Simulation summary

When Nb is calculated with DFT-r2SCAN, the bulk elastic modulus is 175 GPa. Experiment gives it a bulk modulus of 170 GPa (bcc). We ran DFT-r2SCAN on a (001)-cut slab of TiSi2 (about 7 Å thick, with Sn for the outermost Si) and found that its electron work function is 4.14 eV. When monoclinic Mn2AlSb(001) (P21, No. 4) (4.9 Å film) is calculated with revPBE, the electron work function is 4.04 eV. When trigonal ordered Ga0.75Al0.25N (P3m1, No. 156) is calculated with HSE06@PBE, the calculated direct band gap is 3.662 eV. As measured, Ga0.75Al0.25N (alloy, P63mc) has a band gap of 3.95 eV (film, 106 nm, 300 K, spectroscopic ellipsometry). We ran DFT-PBE on rhombohedral Hf2Zr2N3 (R3m, No. 160) (remark: doubtful) and found that its electronic density of states near the Fermi level (within about 0.4 eV) is 0.435 states/eV per atom. We ran MACE-MPA-0 (machine-learned potential) on rhombohedral TaMo2N3 (R32, No. 155) and found that its S-wave velocity of the polycrystalline material is 3.850 km s⁻¹ and its θD^el is 590.5 K. We ran DFT-PBEsol on substitutional Ca on the Sr site (CaSr) in orthorhombic SrRuO3 (Imma, No. 74) (1 in 6) and found that its substitutional energy is 0.07 eV. We ran PET-OMat-S (machine-learned potential) on substitutional Ru on the Fe site (RuFe) in rhombohedral FePd (R-3m, No. 166) (1 in 16) and found that its substitutional energy is 0.70 eV. We ran DFT-r2SCAN on trigonal ZrCr3Al2C2 (P3m1, No. 156) and found that its electronic density of states near the Fermi level (within about 0.4 eV) is 0.660 states/eV per atom. We ran rVV10 on a free-standing 2D crystal of orthorhombic ordered W0.5Mo0.5O3 (Pmc21, No. 26) (2 layers) (remark: doubtful) and found that its CBM depth below vacuum is 8.07 eV. When a neutral Sb-on-Ge antisite (site 1 of 2) in Ge2BiSb3Te8 (Pm) (28-atom cell, from the pure elements) is calculated with LAK (remark: doubtful: it includes the strain energy of another functional's geometry), the formation energy E_f is 0.50 eV. We ran revPBE on monoclinic VMoCo3Ni (C2, No. 5) (remark: doubtful) and found that its ΔH_mix relative to VMoNi4 (C2/m) and VMoCo4 (C2/m) is 12.12 meV atom⁻¹.